Computed values

With DD-RSH-CAM, we obtain for Ba2CrNbO6 (Fm-3m) (remark: not the ground state) a calculated widest gap in the density of states around EF of 4.674 eV, a calculated HOMO-LUMO gap of 4.674 eV and a highest spin moment of any atom of 2.671 μB. With r2SCAN+SOC, we obtain for In2Al5As6Sb (Cm) a calculated widest gap in the density of states around EF of 1.351 eV and a calculated HOMO-LUMO gap of 1.351 eV. Calculations on a substitutional Sb impurity at the Bi site (Sb_Bi) (site 1 of 2) in Sr2Bi2O5 (Pnma) (1 of 8 replaced) with LDA yield a calculated widest gap in the density of states around EF of 2.115 eV and a calculated HOMO-LUMO gap of 2.115 eV. Calculations on a substitutional Rh impurity at the vanadium site (Rh_V) in B-V2O5 (C2/c) (Rh doping level: 25%) with HSE06 yield a calculated widest gap in the density of states around EF of 1.421 eV and a calculated HOMO-LUMO gap of 0.721 eV. Experimentally, undoped V2O5 (Pmmn) has a band gap of 2.24 eV (single crystal). With r2SCAN+D3(BJ), we obtain for InGa2AlP4 (Amm2) a calculated widest gap in the density of states around EF of 1.670 eV and a calculated HOMO-LUMO gap of 1.670 eV. Calculations on K2NaInI4 (P2/m) with HSE06 yield a calculated widest gap in the density of states around EF of 3.507 eV and a calculated HOMO-LUMO gap of 3.507 eV. Calculations on neutral Li in an interstitial position (Li_i) in TlHgInCl6 (P312) (calculated in a cell of 27 atoms) with HSE06 yield a calculated widest gap in the density of states around EF of 2.969 eV and a calculated HOMO-LUMO gap of 0.000 eV. With HSE06, we obtain for a substitutional Sn impurity at the Bi site (Sn_Bi) (site 2 of 3) in AgBi3O4Br2 (Amm2) (1 of 9 replaced) a calculated widest gap in the density of states around EF of 1.317 eV, a calculated HOMO-LUMO gap of 1.317 eV, a total magnetization of the cell of 1 μB and a highest spin moment of any atom of 0.181 μB. With HSE06, we obtain for hexagonal diamond Si (P63/mmc) a calculated widest gap in the density of states around EF of 0.996 eV and a calculated HOMO-LUMO gap of 0.996 eV. Experiment gives it a band gap of 1.2 eV (4-layer polytype, optical transmission). With r²SCAN, we obtain for CuH3NCl (I213) a calculated widest gap in the density of states around EF of 2.483 eV and a calculated HOMO-LUMO gap of 2.483 eV. With HSE06, we obtain for a neutral As vacancy (site 3 of 8) in GaAl3As4 (Cm) (32-atom cell) (remark: doubtful: the run may have ended in a false, metastable or unconverged electronic or spin state) a calculated widest gap in the density of states around EF of 0.612 eV. Experiment gives undoped Ga0.25Al0.75As (alloy, F-43m) a band gap of 2.0 eV (300 K, indirect, Schottky barrier photoresponse). Calculations on a neutral Ba vacancy defect (Vac_Ba) (site 1 of 2) in BaO2 (Cmce) (calculated in a cell of 24 atoms) with HSE06 yield a calculated widest gap in the density of states around EF of 3.059 eV, a calculated HOMO-LUMO gap of 1.036 eV, a total magnetization of the cell of 2 μB and a highest spin moment of any atom of 0.401 μB.